{"formula": "tetragonal Zn4RbSb3", "sg": "P4/mmm, no. 123", "xc": "r²SCAN+rVV10", "magnetic moment per atom [μB/atom]": 0.0}
{"formula": "tetragonal ThSiO4", "sg": "I4_1/amd, no. 141", "experiment": "density = 6.668 g/cm³ (thorite, X-ray)", "xc": "r²SCAN+rVV10", "density [g/cm^3]": 6.70, "formation energy with respect to competing phases [meV per atom]": -17, "cohesive energy [eV per atom]": 7.44}
{"formula": "cubic CrSi", "sg": "P2_13, no. 198", "experiment": "density = 5.43 g/cm³ (pycnometry)", "xc": "PBE", "density [g/cm^3]": 5.49, "formation energy with respect to competing phases [meV per atom]": 71, "cohesive energy [eV per atom]": 4.63, "DOS at the Fermi level [per eV per atom]": 1.06}
{"formula": "monoclinic Mn2F5", "sg": "C2/m, no. 12", "case": "transition: Néel", "experiment": "Mn2F5 (phase not stated): Curie-Weiss temperature = -45 K (magnetic susceptibility)", "xc": "PBE+U fit to orders", "Weiss temperature θ from a fit to spin-configuration energies [K]": 234, "spin-wave bandwidth from exchange constants fitted to magnetic orderings [meV]": 70, "spin-wave velocity (total-energy mapping) [km s⁻¹]": 5.2}
{"formula": "cubic PdIrEu2", "sg": "Fm-3m, no. 225", "xc": "r2SCAN", "enthalpy of formation [eV per atom]": -0.5}
{"formula": "trigonal PtKRbC2", "sg": "P3m1, no. 156", "xc": "r²SCAN+rVV10", "enthalpy of formation [eV per atom]": -0.1}
{"formula": "orthorhombic TaInO4", "sg": "Cmcm, no. 63", "xc": "PBE", "density [g/cm^3]": 6.45, "formation energy with respect to competing phases [meV per atom]": 130, "cohesive energy [eV per atom]": 6.03}
{"formula": "Ti5In3", "sg": "P4/mmm", "xc": "r2SCAN", "magnetic moment per atom [μB/atom]": 0.0}
{"formula": "rhombohedral NiNaF3", "sg": "R3c, no. 161", "experiment": "NiNaF3 (Pnma): volume = 11.42 Å³/atom (diffraction)", "xc": "r²SCAN+U", "volume [A^3/atom]": 12}
{"formula": "trigonal FeYBr", "sg": "P-3m1, no. 164", "xc": "r²SCAN+rVV10", "theoretical band gap [eV]": 0.0}
{"formula": "orthorhombic BiCaLi", "sg": "Pnma, no. 62", "xc": "r²SCANh", "volume [A^3/atom]": 26}
{"formula": "PtO2", "sg": "P63mc", "xc": "HSE06", "theoretical smallest direct band-gap energy Eg,dir [eV]": 3.55}
{"formula": "tetragonal SnCsBr3", "sg": "I4/mcm, no. 140", "xc": "HSE06", "theoretical band gap [eV]": 0.9}
{"formula": "rhombohedral SnLa2Cl2", "sg": "R-3m, no. 166", "xc": "HSE06", "theoretical band gap [eV]": 0.4}
{"formula": "spinel In2CdSe4", "xc": "r²SCAN+rVV10", "volume [A^3/atom]": 26}
{"formula": "BaPbO3", "sg": "Imma", "xc": "PBE", "G [GPa]": 38.5, "modulus of elasticity [GPa]": 102}